DFT results

With PW91, we obtain for As$_{2}$In$_{2}$ScTa (space group #22) a mean atomic volume of 20.0 A^3/atom.
With GFN1-xTB (tight binding), we obtain for spinel CdGa$_{2}$O$_{4}$ a mean atomic volume of 12.3 A^3/atom.
Calculations on S$_{3}$Sb$_{2}$ (space group #166) with r²SCAN+rVV10 yield a mean atomic volume of 24.3 A^3/atom. Experiment gives S3Sb2 (Pnma) a volume of 24.41 Å³/atom (diffraction).
Calculations on ordered Ge$_{0.75}$Si$_{0.25}$ (space group #156) with GFN1-xTB (tight binding) yield a mean atomic volume of 23.6 A^3/atom.
With DFT (PBEsol), we obtain for Sb (space group Pm-3m) a mean atomic volume of 28.9 A^3/atom. In experiments on it, the volume is 31.55 Å³/atom (diffraction).
Calculations on Ni$_{2}$Zr (space group #227) with EAM (force field) yield a mean atomic volume of 13.4 A^3/atom. When it is measured, the volume is 13.78 Å³/atom (diffraction).
With DFT (PBE), we obtain for Cd$_{2}$Zr (space group #139) (-3% biaxial strain in the (001) plane) a mean atomic volume of 21.4 A^3/atom.
Calculations on N$_{5}$Nb$_{2}$Ru$_{2}$Zr (space group #44) with DFT (PBEsol) yield a mean atomic volume of 10.3 A^3/atom.
Calculations on L10 FeNi (space group #123) with MEAM (force field) yield a mean atomic volume of 11.5 A^3/atom. In experiments on it, the volume is 11.49 Å³/atom (diffraction).
Calculations on AgCu$_{3}$Se$_{2}$ (space group #166) with PET-MAD-S 1.6 (machine-learned potential) yield a mean atomic volume of 17.1 A^3/atom.
Calculations on ClNa (space group #194) with PET-OMat-S (machine-learned potential) yield a mean atomic volume of 28.0 A^3/atom. Experiment gives ClNa (Fm-3m) a volume of 22.43 Å³/atom (298 K, diffraction).
Calculations on Ge$_{2}$O$_{6}$Sn (space group #5) (-1% biaxial strain in the (010) plane) with DFT (PBEsol) yield a mean atomic volume of 14.5 A^3/atom.
Calculations on ordered Ge$_{0.5}$Si$_{0.5}$C (space group #156) (+1.2% biaxial strain in the (11-20) plane) with DFT (PBEsol) yield a mean atomic volume of 11.3 A^3/atom.
Calculations on Bi$_{4}$Ca$_{2}$HfMn (space group #115) (+0.75% biaxial strain in the (001) plane) with DFT (PBEsol) yield a mean atomic volume of 27.1 A^3/atom.
Calculations on Si$_{4}$TaTi$_{3}$ (space group #47) (+1.6% biaxial strain in the (001) plane) with PET-OMAD-S (machine-learned potential) yield a mean atomic volume of 14.8 A^3/atom.
Calculations on ordered Cd$_{0.2}$Hg$_{0.8}$S (space group #119) with DFT (PBEsol) yield a mean atomic volume of 25.7 A^3/atom.
Calculations on MgNb$_{2}$O$_{6}$ (space group #136) (-0.5% biaxial strain in the (001) plane) with DFT (PBEsol) yield a mean atomic volume of 11.3 A^3/atom. When unstrained MgNb2O6 (Pbcn) is measured, the volume is 11.31 Å³/atom (diffraction).
Calculations on CaO$_{6}$SrTi$_{2}$ (space group #123) with DFT (LDA) yield a mean atomic volume of 11.3 A^3/atom.
With DFT (r2SCAN), we obtain for FePt2Ni (space group P4/mmm) a mean atomic volume of 13.5 A^3/atom.
Calculations on Al$_{3}$O$_{6}$Sc (space group #146) (-1% biaxial strain in the (0001) plane) with DFT (PBEsol) yield a mean atomic volume of 9.1 A^3/atom.
Calculations on Al$_{2}$Ga$_{2}$PSb$_{3}$ (space group #38) (at 1.5 GPa) with PET-MAD-S 1.6 (machine-learned potential) yield a mean atomic volume of 26.2 A^3/atom.
Calculations on ordered Ta$_{1.5}$Nb$_{0.5}$O$_{5}$ (space group #25) (+0.5% biaxial strain in the (001) plane) with PET-MAD-S 1.6 (machine-learned potential) yield a mean atomic volume of 12.5 A^3/atom.
Calculations on Te (space group Pm-3m) (+1% biaxial strain in the (001) plane) with DFT (PBE) yield a mean atomic volume of 33.2 A^3/atom. When unstrained Te (P3121) is measured, the volume is 33.94 Å³/atom (diffraction).
With PET-OMat-S (machine-learned potential), we obtain for Hf$_{2}$NbO$_{8}$V (space group #35) a mean atomic volume of 12.2 A^3/atom.